First-principles data

tetragonal rutile tin dioxide(101), 10.8 Å slab by revPBE+D3(BJ) (remark: doubtful: it includes the strain energy of another functional's geometry) -> surface energy γ 1.78 J m⁻²
Ru2 Ta1 Ti1 (P4/mmm, No. 123), $\mathrm{Ru_{Ta}}$[0] defect, 32 atoms per supercell by r2SCAN -> D(E) averaged from about 0.4 eV below to about 0.4 eV above E$_{F}$ 0.506 states/eV per atom
α-gallium oxide (R$\bar{3}$c, No. 167) by WC -> computed E$_{g}$ 2.67 eV [experiment: band gap = 5.1 eV (α, corundum)]
Al5 As3 In1 P3 (P1, No. 1) by PBE -> volume per atom 23.0 Å³/atom
Cu1 O2 Sn1 (P4mm, No. 99) by rVV10 (remark: doubtful) -> D(E) averaged from about 0.2 eV below to about 0.2 eV above E$_{F}$ 0.357 states/eV per atom
Al2 Cu1(100) (C2/m, No. 12), 13.4 Å slab by PBEsol+D3 (remark: doubtful: it includes the strain energy of another functional's geometry) -> surface energy γ 1.38 J m⁻²
C5 N1 Ti6 (C2/m, No. 12), $\mathrm{O_{C}}$ defect (site 1 of 3), site fraction 1/15 by LDA -> a 5.200 Å, b lattice parameter 8.996 Å, c-axis length 5.194 Å, average bond length at the dopant site (6 nearest neighbors) 2.161 Å, per-atom volume change ΔV/V$_{0}$ -0.248 %
scheelite-type zirconium silicate(001), 5.2 Å slab by PBE -> electron affinity (EA) 3.15 eV
beta-silicon nitride, $\mathrm{O_{N}}$ defect (site 1 of 2), site fraction 1/16 by MACE-MPA-0 (machine-learned potential) -> energy of substitution -1.79 eV
SnCdSSe (R3m), sheet, 3 layers by rVV10 (remark: doubtful) -> IP 5.04 eV
Al5 Cd2(100) (I4/mmm, No. 139), 4.4 Å slab by PW91 -> work function Φ 4.01 eV
Gd2O2Se (P-3m1) by MACE-MPA-0+D3(BJ) (machine-learned potential) -> volume per atom 17.7 Å³/atom [experiment: volume = 17.81 Å³/atom (diffraction)]
wurtzite cadmium telluride(10$\bar{1}$0) (P6$_{3}$mc, No. 186), 11.9 Å slab by MS2 -> electron affinity (EA) 3.90 eV [experiment: CdTe (cubic, F-43m): electron affinity = 4.28 eV]
cubic perovskite strontium metasilicate, $\mathrm{Sb_{Si}}$ defect, site fraction 1/8 by PBEsol+D3(BJ) (remark: doubtful) -> total magnetic moment per cell 0.478 Bohr magnetons, largest local spin magnetic moment μ$_{spin}$ 0.146 Bohr magnetons
Au1 Li2 Ni1 O4 (I$\bar{4}$m2, No. 119) by MACE-MPA-0 (machine-learned potential) -> lowest Γ-point phonon frequency excluding acoustic modes (imaginary reported as negative) 138.7 cm-1
Bi3SbTeSe5, sheet by PBE (remark: doubtful: it includes the strain energy of another functional's geometry) -> ΔE$_{mix}$ vs. isostructural 2D Bi$_{3}$SbTe$_{6}$ and 2D Bi$_{3}$SbSe$_{6}$ 18.59 meV atom⁻¹
H2 Li2 Pd1 (Fmmm, No. 69) by PBE (remark: doubtful: it relaxed to a cell whose proportions differ from the given one's by over 8%) -> computed E$_{g}$ 0.00 eV
sodium (Na) (P6$_{3}$/mmc, No. 194), (0001) facet, 6.2 Å slab by RPBE -> computed E$_{g}$ 0.00 eV [experiment: bulk Na (phase not stated): band gap = 0 eV (a metal, no gap)]
zinc blende gallium phosphide, $\mathrm{V_{P}}$[0] defect, P-rich limit, 32-atom supercell by PET-OMat-S (machine-learned potential) -> ΔE$_{f}$ 3.17 eV
rock salt tantalum carbide(110) (Fm$\bar{3}$m, No. 225), 14.3 Å slab by PBE -> work function Φ 4.07 eV [experiment: TaC (Fm-3m): work function = 3.93 eV (298 K)]
antimony sulfoiodide (SbSI) (Pnma, No. 62), $\mathrm{Te_{I}}$ defect, site fraction 1/8 by HSE06 -> computed width of the largest electronic gap close to E$_{F}$ 0.964 eV, computed E$_{LUMO}$ − E$_{HOMO}$ 0.636 eV, total magnetic moment per cell 1 Bohr magnetons, largest local spin magnetic moment μ$_{spin}$ 0.452 Bohr magnetons [experiment: undoped SbSI (paraelectric orthorhombic Pnma): band gap = 1.89 eV (single crystal, 300 K, optical absorption spectroscopy)]
Ti2V2SiGe3 (Fmm2) by TPSS (remark: doubtful: it includes the strain energy of another functional's geometry) -> E$_{mix}$ (ref. TiVGe$_{2}$ and TiVSi$_{2}$, both Pmm2) 7.898 meV atom⁻¹
Pb2 S1 Te1 (R$\bar{3}$m, No. 166), $\mathrm{Bi_{Te}}$ defect, site fraction 1/7 by PBEsol -> energy of substitution 1.66 eV
Al1 Ga1 In1 P3(11$\bar{2}$0) (P3m1, No. 156), 4.0 Å slab by r2SCAN -> IP 5.94 eV